First-principles data

[DSH] barium molybdate (BaMoO₄) (space group No. 88), 16 GPa: calculated bandgap = 6.65 eV [expt.: BaMoO4 (scheelite, I41/a) at ambient pressure: optical gap = 4.3 eV (powder, solid-state synthesis at 900 C, crystallite size 154 nm, UV-Vis absorption)]
[MACE-MPA-0 (machine-learned potential)] Cs3FeO4 (space group I4/mmm): volume per atom = 23.1 A^3/atom
[DFT-r2SCAN] ZnAl4As4S (space group R3m): conduction-band effective mass = 0.34 m_0
[DFT-PBEsol] CdMg₄Se₃Te₂ (space group No. 8): bulk modulus K = 43 GPa
[r2SCAN-L] Ru₂Al₃ (space group No. 139), uniaxial [100] strain of -1.5%: volume per atom = 13.5 A^3/atom
[DFT-PBEsol] AgCu₇O₄ (space group No. 12) (remark: doubtful): hole conductivity effective mass (directional harmonic mean) = 0.816 m_0
[DFT-HSE06] In4Al2P5As (space group P3m1), +0.8% biaxial strain in the (0001) plane: calculated smallest valence-to-conduction band gap at the same k-point = 1.560 eV, hole conductivity effective mass (directional harmonic mean) = 0.274 m_0, strain energy per atom = 1.496 meV/atom, average in-plane stress (tensile positive) = 1.223 GPa
[DFT-r2SCAN] ScAg2O4 (space group I41/a), +2% biaxial strain in the (001) plane (remark: doubtful: the average over energy may be far from the value at the Fermi level itself, and can even change the other way): density of states N(E) averaged over approximately EF ± 0.4 eV = 0.509 states/eV per atom
[optB86b-vdW] LaGaH₆ (space group No. 166): density of states N(E) averaged over approximately EF ± 0.2 eV = 0.066 states/eV per atom
[PBEsol+SOC] PuZn₂ (space group No. 227): density of states N(E) averaged over approximately EF ± 0.2 eV = 1.710 states/eV per atom, maximum local spin moment = 4.778 μ_B, largest single-atom μ_orb (magnitude) = 2.100 μ_B
[MS2] FeCoPtNi (space group No. 47): density of states N(E) averaged over approximately EF ± 0.2 eV = 0.376 states/eV per atom, mean Fermi speed = 5.497 10⁵ m/s, spin polarisation near the Fermi level = -8.55 %, maximum local spin moment = 3.021 μ_B
[MACE-MPA-0 (machine-learned potential)] Rh₂Al₂Si (space group No. 164): elastic constant C44 = 94.49 GPa, Voigt-Reuss-Hill Poisson ratio ν_VRH = 0.318, polycrystalline longitudinal sound velocity = 6.586 km/s, transverse elastic wave velocity in the polycrystal = 3.405 km/s, elastic Debye temperature θD = 459.0 K
[rVV10] C₂₀H₈S₂ (space group No. 14), 1.5 GPa: volume per atom = 9.7 A^3/atom [expt.: C20H8S2 (P21/c) at ambient pressure: volume = 10.75 Å³/atom (173 K, diffraction)]
[N12] Li₂RhGa (space group No. 216), under biaxial strain of +2.4% in the (001) plane: lowest optical phonon frequency at Γ (imaginary shown as negative) = 187.8 cm^-1
[DFT-PBEsol] NiCdC₆N₆ (space group No. 225): G_Hill = 11.37 GPa, Hill-averaged Young's modulus = 31.67 GPa, elastic constant C11 = 93.24 GPa, elastic constant C12 = 27.23 GPa, elastic constant C44 = 4.48 GPa
[evGW0@r2SCAN] YIn5AlN7 (space group R3m), -1% biaxial strain in the (0001) plane: calculated bandgap = 1.41 eV
[TM] Zr₃Mo₅ (space group No. 229): density of states N(E) averaged over approximately EF ± 0.2 eV = 1.275 states/eV per atom
[DFT-PBEsol] Pd₆Mg₂B (space group No. 225): volume per atom = 14.3 A^3/atom
[DFT-r2SCAN] barium vanadium sulfide (BaVS₃) (space group No. 221), 4 GPa: density of states N(E) averaged over approximately EF ± 0.2 eV = 0.600 states/eV per atom, spin polarisation near the Fermi level = 77.64 %
[SevenNet-l3i5 (machine-learned potential)] La₆FeCoSn₂ (space group No. 107), uniaxial [100] strain of -1% (remark: doubtful): volume per atom = 31.0 A^3/atom
[PET-OMat-S (machine-learned potential)] Al4N3As (space group Cm): volume per atom = 13.3 A^3/atom
[DFT-HSE06] GdAgOS (space group No. 129): volume per atom = 17.5 A^3/atom
[DFT-PBEsol] lead iron tantalate (Pb₂FeTaO₆) (space group No. 123), -3.6% biaxial strain in (110), no Poisson relaxation (remark: not the ground state; doubtful): reflectance R at λ = 589 nm = 20.98 %, RI at 589 nm = 2.472, Im(ñ) at 589 nm = 0.677, RI at 193 nm = 2.158, Im(ñ) at 193 nm = 1.869
[r2SCAN+rVV10] tetraarsenic trisulfide (As₄S₃) (space group No. 166) (remark: doubtful: two programs disagree under rev-vdW-DF2): cell parameter along the c axis = 39.79 angstrom
[SevenNet-l3i5 (machine-learned potential)] NiTa₂Ge₂ (space group No. 12): volume per atom = 15.4 A^3/atom
[DFT-r2SCAN] Ag₃Sn₂ (space group No. 12): density = 8.595 g/cm3, mean nearest-neighbour distance = 2.811 angstrom, lattice constant a = 9.335 angstrom, b lattice parameter = 5.622 angstrom, cell parameter along the c axis = 4.646 angstrom, β angle of the conventional unit cell = 117.2 degrees
[r2SCAN+D3(BJ)] SnZrSe₂Te₂ (space group No. 8), under biaxial strain of -2.4% in the (100) plane: density of states N(E) averaged over approximately EF ± 0.2 eV = 0.235 states/eV per atom, strain energy per atom = 11.24 meV/atom, average in-plane stress (tensile positive) = -2.614 GPa
[EAM (force field)] Fe₃PtPdNi₇ (space group No. 47), applied [010]–[001] shear of +3.6%: strain energy per atom = 4.964 meV/atom, shearing stress = 3.796 GPa
[DFT-HSE06] InGaAl5P7 (space group R3m), +2% biaxial strain in the (0001) plane: εzz (z normal to the (0001) plane) = -0.995 %
[DFT-PBEsol] Hf₃Zr₃FeBi₂ (space group No. 189): density of states N(E) averaged over approximately EF ± 0.2 eV = 0.964 states/eV per atom
[DFT-r2SCAN] Hf₄Fe₃Ir (space group No. 123): density of states N(E) averaged over approximately EF ± 0.2 eV = 0.518 states/eV per atom, G_Hill = 69.67 GPa, Hill-averaged Young's modulus = 183.8 GPa, elastic constant C11 = 254.0 GPa, elastic constant C12 = 123.1 GPa, elastic constant C13 = 127.7 GPa
[SCAN0] CsKNb2O6 (space group Amm2): calculated smallest valence-to-conduction band gap at the same k-point = 6.021 eV